Computed values

Task: estimate the MACE-MPA-0 (machine-learned potential) result for SrRhGa (P4/nmm).
Answer: volume 24.7 Å³ per atom

Task: estimate the DFT (PBEsol) result for ordered Zn0.25Cd0.75S (I-42m).
Answer: volume 23.2 Å³ per atom

Q: What does DFT (r2SCAN) give for RhSn2 (I4/mcm)?
A: The volume is 19.7 Å³ per atom.
When it is measured, the volume is 19.37 Å³/atom (diffraction).

Q: What does DFT (PBEsol) give for SrLuAgS3 (Cmcm)?
A: The volume is 21.5 Å³ per atom.

Q: What does hybrid DFT (HSE06) give for SrThBr6 (R-3)?
A: The volume is 39.5 Å³ per atom.

Q: What does DFT (PBEsol) give for K2InBiI6 (R-3)?
A: The volume is 45.4 Å³ per atom.

Q: What does rVV10 give for YGaH6 (R-3m) (+1% biaxial strain in the (0001) plane)?
A: The volume is 8.9 Å³ per atom.

Task: estimate the DFT (r2SCAN) result for ZnHg3S4 (Amm2).
Answer: volume 24.3 Å³ per atom

Q: What does PET-MAD-S 1.6 (machine-learned potential) give for ordered InAs0.75P0.25 (Cm)?
A: The volume is 27.7 Å³ per atom.

Task: estimate the PET-OMAD-S (machine-learned potential) result for rock-salt LaAs.
Answer: volume 28.9 Å³ per atom
Measurements on it find a volume of 28.72 Å³/atom (diffraction).

Task: estimate the WC result for Rh3Sn (I4/mmm).
Answer: volume 15.1 Å³ per atom

Task: estimate the PET-OMAD-S (machine-learned potential) result for YPtSb (F-43m) (uniaxial [111] strain of -0.75%).
Answer: volume 23.2 Å³ per atom
Experimentally, unstrained YPtSb (F-43m) has a volume of 23.05 Å³/atom (diffraction).

Task: estimate the r2SCAN+SOC result for Ir2Cu (I4/mmm).
Answer: volume 13.5 Å³ per atom

Q: What does PET-OMat-S (machine-learned potential) give for RbSrMgIn (F-43m)?
A: The volume is 38.5 Å³ per atom.

Q: What does DFT (PBEsol) give for Hf2WPd (P4/mmm) (uniaxial [110] strain of +1.5%)?
A: The volume is 17.9 Å³ per atom.

Q: What does DFT (r2SCAN) give for Mg5ZnO6 (R32)?
A: The volume is 11.0 Å³ per atom.